Within PBE, substitutional Cu on the Cd site in ZnCdMg2O4 (space group R3m) (1 in 4) is found to have a net spin moment of the cell of 0.997 μB and a largest spin moment on one atom of 0.542 μB.
Within r2SCAN, Li substituting for Mg in MgZnO2 (space group P-6m2) (1 in 8) is found to have a calculated widest gap near the Fermi level of 1.928 eV and a calculated gap between filled and empty levels of 0.000 eV. In experiments on MgZnO2 (alloy, P63mc), the band gap is 4.5 eV (film).
Within PBE, corundum-type Ti2O3(0001) (space group R-3c) (9.3 Å film) is found to have a work function of 2.60 eV. When Ti2O3 (R-3c) is measured, the work function is 3.9 eV (single crystal, (10-12) face, UHV cleaved).
O substituting for N (next to 6 Hf) in Hf3InN4 (space group Pm-3m) (1 in 16) was studied in PBE, where its lattice constant a equals 4.616 Å, its mean distance from the doped site to its 6 nearest neighbours equals 2.444 Å and its change in volume per atom equals 0.561 %.
The (100) surface of Cu3Sn (space group Pmmn) (8.7 Å film) was studied in revPBE (remark: doubtful: it includes the strain energy of another functional's geometry), where its surface energy equals 0.69 J/m².
Within r2SCAN, Bi substituting for Sn in antiperovskite Sr3SnO (space group Pm-3m) (1 in 7) is found to have a substitution energy of -0.13 eV.
AlCoW(0001) (space group P3_112) (10.7 Å film) was studied in r2SCAN, where its density of states within about 0.2 eV of the Fermi level equals 0.571 states/eV per atom.
A sheet of SnO (space group Pmn21) (4 layers) was studied in PBEsol+D3(BJ), where its electron affinity equals 3.42 eV. Experiment gives SnO (P4/nmm) an electron affinity of 3.8 eV (printed film about 4 nm thick, UPS).
Within PBEsol, the (100) surface of CoNbO4 (space group C2/m) (11.5 Å film) (remark: doubtful: the gap is so narrow that the bands may be crossed or inverted) is found to have a calculated smallest direct gap of 0.116 eV.
Within LDA, a neutral In-on-Y antisite defect in In3YN4 (space group Pm-3m) (32-atom cell) is found to have a density of states within about 0.4 eV of the Fermi level of 0.040 states/eV per atom.
ReSr2LiO6(1 0 0) (space group I4/m) (5.5 Å film) was studied in PBEsol, where its electron affinity equals 3.99 eV.
Within HSE06@PBE, Li6O2ClBr (space group P4/mmm) is found to have a calculated widest gap near the Fermi level of 6.209 eV and a calculated gap between filled and empty levels of 6.209 eV.
Within LDA, substitutional Pb on the In site (site 3 of 3) in ordered In1.5Ga0.5O3 (space group R3) (1 in 12) (remark: doubtful) is found to have a net spin moment of the cell of 0.464 μB and a largest spin moment on one atom of 0.099 μB.
NbAlO4(0 1 0) (space group Pbcn) (16.9 Å film) was studied in r²SCAN+rVV10, where its surface energy equals 1.49 J/m².
Substitutional Sb on the Te site in CdPbSeTe (space group R3m) (1 in 7) was studied in PET-OMAD-S (machine-learned potential), where its substitution energy equals 1.11 eV.
Ga2Al3As3Sb2 (space group R3m) was studied in MACE-MPA-0 (machine-learned potential), where its formation energy equals -0.29 eV per atom.